Calculated properties

At the PET-OMat-S (machine-learned potential) level, V3Mn3Sn2 (P-6m2) shows a shear modulus (VRH average) of 52.60 GPa, an E$_{Hill}$ of 135.3 GPa, a c$_{11}$ of 162.7 GPa, a c$_{12}$ of 77.99 GPa, a c$_{13}$ of 60.34 GPa and a c$_{33}$ of 231.9 GPa.

According to DFT-PBE, the (100) surface of LaCo2B2 (I4/mmm) (3.6 Å film) has a computed band gap E$_{g}$ of 0.00 eV. As measured, bulk LaCo2B2 (I4/mmm) has a band gap of 0 eV (metallic, no gap).

At the BLYP level, Ga$_{4}$As$_{3}$P (P$\bar{4}$3m) shows a computed largest gap near E$_{F}$ of 0.797 eV and a computed highest occupied to lowest unoccupied eigenvalue gap of 0.797 eV. Experimentally, Ga4As3P (alloy, F-43m) has a band gap of 1.72 eV (film, photoluminescence).

At the DFT-PBEsol level, K$_{2}$PdBr$_{4}$ (P4/mmm) shows a cell parameter a of 7.341 Å, a lattice constant c of 4.299 Å, a density of 3.614 g/cm³, an average nearest-neighbor distance of 2.702 Å and a nearest-neighbor distance averaged over Br atoms of 2.433 Å. Experimentally, it has a = 7.409, c = 4.309 Å (X-ray diffraction) and a density of 3.559 g/cm³.

According to DFT-PBE, MnFeTa$_{2}$O$_{8}$ (Cm) has a net magnetic moment μ of 0.68 μB/atom.

According to r²SCANh, GaAlS3 (P-1) has a computed largest gap near E$_{F}$ of 1.895 eV and a computed highest occupied to lowest unoccupied eigenvalue gap of 1.895 eV.

At the DFT-r2SCAN level, the (001) face of Ta$_{2}$NbSi$_{6}$ (C222) (film 19.8 angstroms in thickness) shows an average DOS within approximately ±0.2 eV of the Fermi level of 0.531 states/eV per atom.

According to DFT-PBE, the (110) surface of NaPtInPb (F-43m) (7.3 Å film) has an average DOS within approximately ±0.2 eV of the Fermi level of 0.486 states/eV per atom.

According to r²SCAN+D3(BJ), a two-dimensional (2D) nanosheet of CdCl$_{2}$ (R$\bar{3}$m) (1 ML) has an average nearest-neighbor distance of 2.645 Å, a distance between the outermost atomic planes of 2.907 Å and a cell parameter a of 3.828 Å.

At the DFT-PBE level, SiC (P6$_{3}$/mmc) (remark: doubtful: it includes the strain energy of another functional's geometry) shows an enthalpy of formation of 0.51 eV atom⁻¹. In experiments on SiC (phase not stated), the formation enthalpy is -65.3 kJ/mol (298 K).

According to DFT (LDA), neutral Ti$_\text{Zr}$ in ZrTiN (Pmn2$_{1}$) (24-atom simulation cell, with respect to the elemental phases) (remark: doubtful: it includes the strain energy of another functional's geometry) has a formation energy of 0.20 eV.

According to DFT-PBEsol, neutral P$_\text{In}$ in In$_{2}$PAs (I$\bar{4}$2d) (32-atom simulation cell, with respect to the elemental phases) has a formation energy of 2.07 eV.